GGA-PBEsol predicts that Hf3Ge (P42/n) has a calculated Eg of 0.00 eV. Experimentally, it has a band gap of 0 eV (metallic, no gap).
r²SCAN gives the (001) surface plane of Hf2Zr8MnSb5 (I422, #97) a surface energy σ of 1.50 J/m^2.
r2SCAN+rVV10 gives Zn3Ga2Se6 (C2, #5) a magnetic moment of 0.00 μB/atom.
DD-r2SCANH with spin-orbit coupling gives germanium disulfide-II a DD-r²SCANH direct–fundamental gap difference Eg,dir − Eg of 0.33 eV.
r²SCAN predicts that Cu15AgGa4 (P4/mmm, #123) has an E_f of -0.06 eV per atom.
r2SCAN+rVV10 predicts that alpha-BaZn2P2 has an E_f of -0.85 eV per atom.
r²SCAN gives wolframite-type scandium niobate a ρ_calc of 4.80 g cm⁻³, an energy relative to the most stable decomposition products of -54 meV atom⁻¹ and an atomization energy per atom of 6.98 eV per atom.
r²SCAN gives Sr2PdZn (R3m) a bulk modulus K of 25 GPa.
r²SCAN gives the (100) surface plane of Na2ZnSiS4 (I-4, #82) a surface energy σ of 0.43 J/m^2.
r2SCAN+rVV10 predicts that ZrTi2 (P6/mmm, #191) (no spin) has a ρ_calc of 5.40 g cm⁻³, an atomization energy per atom of 5.23 eV per atom and a density of states at the Fermi level of 0.983 per eV per atom.
HSE06, as a correction to r2SCAN+U+rVV10 gives the (011) surface plane of Mn2CrSbO6 (P21/c, #14) (remark: about 0.9 eV more on a face of like energy) an ionization energy I from DFT-HSE06 of 5.76 eV and an E_vac − E_CBM (HSE06, most stable face) of 2.20 eV.
r2SCAN+rVV10 predicts that SrMg (Pm-3m) has a bulk modulus K of 21 GPa.